With DFT-PBEsol, we obtain for hexagonal TlBi2 (#191) an electronic DOS in a window of about ±0.2 eV centered on the Fermi energy of 0.474 states/eV per atom, a Drude plasma energy ħω_p averaged over directions of 7.790 eV, a bare in-plane plasma frequency ωp,ab of 7.295 eV, a c-axis Drude plasma frequency of 8.695 eV, a product of resistivity and electron mean free path, averaged over directions of 10.15 10⁻¹⁶ Ω m² and a ρλ perpendicular to the c-axis of 11.55 10⁻¹⁶ Ω m². With DFT-PBE, we obtain for antifluorite dimagnesium plumbide (-2% uniaxial strain along [110]) an electronic DOS in a window of about ±0.2 eV centered on the Fermi energy of 0.103 states/eV per atom, an E(ε) − E(0) of 2.478 meV per atom and a σ (uniaxial, tension positive) of -1.131 GPa. With rSCAN, we obtain for tetragonal HfWO4 (#123) (+2% biaxial strain in the (110) plane) a calculated electronic band gap of 0.00 eV. With GFN1-xTB (tight binding), we obtain for Si2CGe (Pm) (+2.4% uniaxial strain along [001]) a cell volume per atom of 16.9 Å3/atom. With DFT-PBEsol, we obtain for trigonal In3As2Sb (#156) a B0 of 50 GPa. With HSE06@PBE, we obtain for a sheet of BiSbTe3 (+1.5% uniaxial strain in its plane, at right angles to a shortest lattice vector, other dimensions held) a conduction band minimum below the vacuum level of 4.20 eV. With DFT-r2SCAN, we obtain for orthorhombic MoAg (#65) (-2.4% biaxial strain in the (100) plane, other dimensions held) a ⟨dNN⟩ of 2.607 Å, a shortest Mo–neighbor distance in the first coordination shell of 2.607 Å and a maximum distance from Mo to its first-shell neighbors of 3.038 Å. In the lab, Ag0.5Au0.5 (alloy, Fm-3m) shows a formation enthalpy of -0.95 kcal/mol (solid solution). Calculations on hexagonal AuAg (#187) with WC yield a ΔHf of -0.03 eV atom⁻¹. Experiment gives BPS4 (I222) a = 5.25, b = 5.6, c = 9.04 Å (diffraction, on the paper's own axes). Experiment gives unstrained BPS4 (α, orthorhombic, I222) a density of 2.12 g/cm³ (calculated from measured lattice parameters, X-ray). With r2SCAN+D3(BJ), we obtain for BPS4 (I222) (+1.2% biaxial strain in the (001) plane) a cell length a of 5.295 Å, a b lattice parameter of 5.667 Å, a cell parameter along the c axis of 8.708 Å, a crystal density of 2.161 g/cm3, a ⟨dNN⟩ of 1.956 Å and a shortest P–neighbor distance in the first coordination shell of 2.044 Å. Calculations on trigonal HgCd2STe2 (#156) with DFT-PBE yield a ΔHf of -0.37 eV atom⁻¹. Calculations on monoclinic Si4SSe7 (#5) with DFT (LDA) yield a cell volume per atom of 23.9 Å3/atom. With DFT-PBE, we obtain for orthorhombic MoB (molybdenum monoboride) (#63) (on the lattice of NiB) an electronic DOS in a window of about ±0.2 eV centered on the Fermi energy of 0.342 states/eV per atom, a ⟨vF⟩ of 7.327 10⁵ m/s, a Drude plasma energy ħω_p averaged over directions of 8.366 eV and a product of resistivity and electron mean free path, averaged over directions of 5.823 10⁻¹⁶ Ω m². With DFT-PBE, we obtain for CsCl-type LaZn (#221) (-3% biaxial strain in the (111) plane) (remark: without LO-TO splitting) an ω_max(Γ) of 133 cm-1. With DFT-r2SCAN, we obtain for tetragonal HfNbZr2O8 (#121) (remark: doubtful: it includes the strain energy of another functional's geometry) a ΔHf of -3.44 eV atom⁻¹. Calculations on trigonal CdPbTe2 (#156) with MACE-MPA-0 (machine-learned potential) yield a ΔHf of -0.35 eV atom⁻¹. Calculations on Co3NiGe2 (Pm) with MACE-MPA-0 (machine-learned potential) yield an arithmetic mean of the Voigt and Reuss shear moduli of 73.45 GPa, a VRH-averaged elastic modulus E of 195.6 GPa, a ν_VRH of 0.332, a longitudinal acoustic velocity (polycrystalline average) of 5.674 km s⁻¹, a polycrystalline transverse sound velocity of 2.846 km s⁻¹ and a Debye temperature from elastic constants of 419.6 K. Calculations on rhombohedral K2CdSe2O6 (#166) (+1% biaxial strain in the (0001) plane) with DFT-PBEsol yield an E(ε) − E(0) of 1.352 meV per atom and a mean in-plane stress (negative in compression) of 1.298 GPa. Calculations on rhombohedral Ti3SiS8 (#166) with PET-OMAD-S (machine-learned potential) (remark: without LO-TO splitting) yield an ω_max(Γ) of 400 cm-1. With SevenNet-0 (machine-learned potential), we obtain for monoclinic W2Mo2Ge3Si5 (#6) a ΔHf of -0.34 eV atom⁻¹. Calculations on AgSbSe2 (P3m1) (at 2 GPa) with PET-OMat-S+D3(BJ) (machine-learned potential) yield a cell volume per atom of 28.0 Å3/atom. With DFT-PBEsol, we obtain for tetragonal In2GaScN4 (#82) a cell length a of 4.821 Å, a cell parameter along the c axis of 9.675 Å, a crystal density of 5.914 g/cm3, a ⟨dNN⟩ of 2.028 Å, a shortest In–neighbor distance in the first coordination shell of 2.156 Å and a maximum distance from In to its first-shell neighbors of 2.170 Å. Measurements on TiZrTe4 (P2/m) find c = 6.55 Å (X-ray diffraction, on the paper's own axes). With rev-vdW-DF2, we obtain for TiZrTe4 (P2/m) (-2.4% uniaxial strain along [010]) a cell length a of 6.618 Å, a b lattice parameter of 3.746 Å, a cell parameter along the c axis of 6.722 Å, a crystal density of 6.473 g/cm3, a ⟨dNN⟩ of 2.805 Å and a shortest Ti–neighbor distance in the first coordination shell of 2.777 Å. With DFT-r2SCAN, we obtain for trigonal CaMn2P2 (#164) (spins ferromagnetic) an electronic DOS in a window of about ±0.4 eV centered on the Fermi energy of 0.579 states/eV per atom, a spin polarization near EF of -17.73 % and a maximum local spin moment of 2.628 μ_B. With DFT-PBEsol, we obtain for ZrTiN2 (P4/mmm) (-2.4% biaxial strain in the (001) plane, other dimensions held) a calculated electronic band gap of 0.00 eV.